We ran r²SCAN on lisitsynite (KBSi2O6) (-3% strain applied along the [001] axis) and found that its effective mass of electrons is 0.52 mₑ.
When HfSiO4 (space group Pmma) is calculated with GGA-PBEsol, the atomic volume is 22.7 A^3/atom. In the lab, HfSiO4 (I41/amd) shows a volume of 10.73 Å³/atom (diffraction).
We ran LDA on theta-aluminum oxide (sheared by +3% between the [010] and [100] axes) (remark: doubtful) and found that its harmonic mean of the directional hole effective masses is 3.955 mₑ.
When PtNi3Ge2Si2 (space group Pm) (+1% uniaxial strain along [001]) is calculated with GGA-PBEsol, the atomic volume is 13.4 A^3/atom.